We ran r2SCAN0 on LiSrAlF6 [F-43m, no. 216] and found that its theoretical minimum direct energy gap is 11.53 eV, its crystal density is 3.69 g/cm^3 and its energy above the convex hull of competing phases is 28 meV per atom. Measurements on LiSrAlF6 (P-31c) find an optical gap of 10.4 eV (optical absorption edge). Measurements on LiSrAlF6 (trigonal, P-31c) find a density of 3.45 g/cm³ (300 K). We ran HSE06 on TlAuS [Pnma] and found that its theoretical minimum direct energy gap is 1.55 eV and its theoretical band-gap energy (incl. SOC) is 1.16 eV. We ran HSE06 on HgZnTe2 [I-42d, no. 122] and found that its theoretical minimum direct energy gap is 0.98 eV. When MnO2 [R-3m, no. 166] is calculated with HSE06, the theoretical minimum direct energy gap is 3.93 eV. In experiments on MnO2 (P42/mnm), the band gap is 0.26 eV (powder). We ran r²SCAN on KLaTaMoO6 [C2/c, no. 15] and found that its theoretical minimum direct energy gap is 1.14 eV. When Na2ThF6 [P-3] is calculated with r²SCAN, the theoretical minimum direct energy gap is 7.42 eV. We ran r2SCANh on TlLuO2 [R-3m, no. 166] and found that its theoretical minimum direct energy gap is 2.19 eV and its crystal density is 10.62 g/cm^3. When FeZrCl6 [P-31c] is calculated with r2SCAN+rVV10, the theoretical minimum direct energy gap is 1.16 eV.